r2SCAN predicts that hexagonal Nb4C2SbAs in P-6m2 has a color coordinate L* of 79, a CIELAB a* of -1, a CIELAB yellow-blue coordinate b* of 5 and a C* of 6. r²SCAN+U+rVV10 predicts that orthorhombic VCs2Br4Cl2 in Fmmm has an energy above the ground-state hull of 11 meV/atom and a ρ_calc of 4.12 g/cm3. r2SCAN gives orthorhombic In2NiSr in Cmcm a bulk modulus K of 56 GPa. r²SCAN+rVV10 gives hexagonal Sr2NBr (strontium nitride bromide) in P63/mmc a volume per atom of 24.2 Å³ per atom. Experimentally, Sr2NBr (R-3m) has a volume of 24.37 Å³/atom (diffraction). r2SCAN gives trigonal ordered Hf0.5Zr1.5CTe in P3m1 a density of states at the Fermi level of 0.20 per eV per atom. r2SCAN gives KW2O5(AsO4) in P212121 a magnitude of e²qQ/h at the As site of 50.4 MHz and a highest As NQR frequency of 26.4 MHz. r2SCAN predicts that SrCa3Pt in C2 has a V_zz(Sr) of -4.24 ×10²¹ V/m², an EFG asymmetry (Sr) of 0.39, a magnitude of e²qQ/h at the Sr site of 31.2 MHz and a highest Sr NQR frequency of 5.14 MHz. r²SCAN+rVV10 gives monoclinic PdSrBr5 in C2/c a volume per atom of 30.9 Å³ per atom. r2SCAN predicts that BaCm2Si3O10 in P21/m has a Si 3p orbital occupancy per atom of 0.9, an occupied Si 3p band centre relative to the VBM of -4.85 eV, an O 2p orbital occupancy per atom of 5.1 and an occupied O 2p band centre relative to the VBM of -3.18 eV. r²SCAN+U gives monoclinic InFeLa2O6 in P21/c an elastic tensor component C44 of 88.0 GPa, an elastic tensor component C55 of 74.1 GPa, an elastic tensor component C66 of 69.2 GPa, an elastic tensor component C15 of -0.9 GPa, an elastic tensor component C25 of -5.9 GPa and an elastic tensor component C35 of 7.9 GPa. r2SCAN predicts that orthorhombic CuNi2Gd2 in Immm has a R(450 nm) of 55 %, a R(550 nm) of 54 %, a R(633 nm) of 55 % and a R(650 nm) of 55 %. r²SCAN+rVV10 gives rhombohedral InYTe2 in R3m a modulus of rigidity (G) of 18.5 GPa, a Young's modulus of 46.8 GPa, a Poisson ratio (ν) of 0.27, a ρ_calc of 5.66 g/cm3, a K of 33.1 GPa and a universal anisotropy index (5G_V/G_R + K_V/K_R − 6) of 0.15. r2SCAN predicts that monoclinic ZrPO4 in Cm has a modulus of rigidity (G) of 52.7 GPa, a Young's modulus of 132 GPa, a Poisson ratio (ν) of 0.25, a ρ_calc of 3.74 g/cm3, a K of 79.9 GPa and a universal anisotropy index (5G_V/G_R + K_V/K_R − 6) of 1.3. r2SCAN predicts that trigonal NbNaCsF6 in P-31c has a V_zz(F) of 4.65 ×10²¹ V/m² and an EFG asymmetry (F) of 0.71. r2SCAN gives the 193Ir Mössbauer spectrum of Ni2Ir in Immm an Ir IS vs. Ir metal of 0.78 mm/s. r²SCAN+rVV10 gives monoclinic C3H9N9O2 in P21 a shortest H–N distance of 1.01 Å, a shortest C–H distance of 1.09 Å, a shortest O–N distance of 1.25 Å, a minimum N–N interatomic distance of 1.30 Å and a shortest C–N distance of 1.32 Å.